Calculated properties

At the HSE06 level, the (100) surface of GeSc2SeTe3 (Imm2) (8.7 Å film) shows a valence band maximum below the vacuum level of 4.96 eV.
At the PBE level, the (11-20) surface of rhombohedral Sc₂O₃ (scandium oxide) (#148) (10.7 Å slab) shows an electron affinity (EA) of 2.55 eV.
According to r2SCAN+SOC, the (001) surface of cubic NaTl (sodium thallide) (#227) (9.6 Å slab) (remark: doubtful) has a DOS near E_F (about ±0.2 eV) of 0.470 states/eV per atom.
According to r2SCAN+rVV10, a free-standing 2D crystal of monoclinic AlCl₃ (aluminum chloride) (#12) (1-layer) has a valence band maximum below the vacuum level of 8.28 eV.
At the PBE+D3(BJ) level, Mo_Cr in orthorhombic CrO₃ (chromium trioxide) (#40) (substituted fraction x = 1/8) shows a lattice parameter along the a axis of 5.810 Å, a cell length b of 8.527 Å, a lattice parameter c of 4.786 Å, an average distance from the impurity site to the 4 nearest atoms of 1.790 Å and a relative variation of the volume per atom of 0.666 %.
When the (111) surface of Ag (Fm-3m) is measured, the work function is 4.6 eV (fcc, (111) face, 300 K, UPS secondary electron cutoff). At the PBEsol level, the (111) surface of Ag (silver) (11.7 Å slab) shows a vacuum work function of 4.65 eV.
At the HSE06@PBE level, a free-standing 2D crystal of monoclinic ordered In₀.₅Ga₀.₅Se (#12) (number of layers: 3) shows a calculated E_g of 1.57 eV.
According to r²SCAN, neutral Zn_Al in orthorhombic ZnGaAlO₄ (#74) (simulation box of 28 atoms) has a calculated width of the largest electronic gap close to E_F of 3.073 eV and a calculated E_gap (HOMO-LUMO) of 0.000 eV.
According to r2SCAN+rVV10, tetragonal LaFeSi (#129) has a DOS near E_F (about ±0.4 eV) of 0.761 states/eV per atom.
At the rev-vdW-DF2 level, a (100)-oriented orthorhombic ordered Zr₀.₅Ti₀.₅Si surface (#31) (7.4 Å slab) shows a vacuum work function of 3.97 eV.
When PtO2 (phase not stated) is measured, the formation enthalpy is -134 kJ/mol (298 K). At the SevenNet-l3i5+D3(BJ) (machine-learned potential) level, CdI2-type platinum dioxide shows a formation energy of -0.42 eV atom⁻¹.
According to PBE, a (0001)-oriented rhombohedral W₂Mo₅ surface (#166) (6.3 Å slab) has a vacuum work function of 3.91 eV.
According to MACE-MPA-0 (machine-learned potential), neutral V_P (next to 1 Ga and 3 In) in monoclinic ordered In₀.₄Ga₀.₆P₀.₆As₀.₄ (#8) (30-atom cell, chemical potentials of the pure elements) has a formation energy of 1.87 eV.
At the PBE+D3(BJ) level, a sheet of In2SeS (R3m) (4 layers) shows an energy of cleavage of 0.31 J m⁻².
According to PBEsol, the (11-20) surface of In2BAs3 (P3m1) (6.0 Å film) has an average nearest-neighbor distance ⟨d_NN⟩ of 2.304 Å, a film thickness t from the outermost nuclear positions of 4.983 Å and a minimum atomic pair distance r_min of 1.770 Å.
In the lab, AgGaS2 (I-42d) shows a band gap of 2.64 eV (chalcopyrite). At the HSE06@PBE level, chalcopyrite silver gallium sulfide shows a calculated E_g of 1.93 eV.
According to r2SCAN+rVV10, monoclinic Ag₆In₈BiSb (#8) has a DOS near E_F (about ±0.4 eV) of 0.340 states/eV per atom and an enthalpy of mixing ΔH_mix from the Pm end members Ag₃In₄Sb and Ag₃In₄Bi of -1.933 meV per atom.
At the rev-vdW-DF2 level, a sheet of Ge2BiSb3Te8 (Pm) (2 layers) (remark: doubtful) shows a vacuum work function of 5.35 eV.
According to PET-MAD-S 1.6 (machine-learned potential), trigonal Sc₂AlRu₃ (#164) has a formation energy of -0.60 eV atom⁻¹.
According to PBEsol, a (010)-oriented monoclinic InGaAlN₃ surface (#8) (6.5 Å slab) has an electron affinity (EA) of 4.30 eV.
According to LDA, the (110) surface of B2 CoAl (Pm-3m) (9.9 Å film) has a DOS near E_F (about ±0.2 eV) of 0.555 states/eV per atom.
At the optB88-vdW level, neutral Se_S in monoclinic HfSSe (#11) (24-atom cell, chemical potentials of the pure elements) (remark: doubtful: it includes the strain energy of another functional's geometry) shows a formation energy of 0.70 eV.
At the PBE level, the (100) surface of orthorhombic CuGaS₂ (copper gallium sulfide) (#31) (5.7 Å slab) shows an electron affinity (EA) of 4.34 eV.
According to EAM (force field), the (010) surface of B33 ZrNi (Cmcm) (14.8 Å film) has a surface energy σ of 2.03 J m⁻².
Experimentally, PbTiO3 (P4mm) has a volume of 12.63 Å³/atom (diffraction). At the PBEsol level, tetragonal perovskite lead titanate shows a volume per atom of 12.6 Å³/atom.
At the LDA (VWN) level, a (111)-oriented cubic PdAl₂ surface (#225) (17.2 Å slab) shows a DOS near E_F (about ±0.2 eV) of 0.394 states/eV per atom.
According to PET-MAD-S 1.6+D3(BJ) (machine-learned potential), a (100)-oriented orthorhombic InGaAlSb₃ surface (#44) (8.9 Å slab) has a surface energy σ of 0.66 J m⁻².
According to revPBE, monoclinic Li₃Al₂GaO₆ (#12) has a CBM effective mass of 0.49 m_e.
According to BLYP, tetragonal BaPbMoWO₈ (#82) has a highest Γ-point phonon frequency of the simulation cell of 882.7 cm^-1 and an enthalpy of mixing ΔH_mix from the I-4 end members Pb₂MoWO₈ and Ba₂MoWO₈ of 4.810 meV per atom.
As measured, Ag3AsO4 (P-43n) has a volume of 14.31 Å³/atom (diffraction). According to MACE-MPA-0 (machine-learned potential), Ag3AsO4 (P-43n) has a volume per atom of 15.3 Å³/atom.
At the vdW-DF-cx level, rhombohedral Li₄AgCuBi₂ (#160) shows a formation energy of -0.29 eV atom⁻¹.
At the SevenNet-l3i5 (machine-learned potential) level, neutral V_Ba (site 1 of 2) in tetragonal Ba₂SrTi₃O₉ (#99) (30-atom cell, chemical potentials of the pure elements) shows a formation energy of 8.38 eV.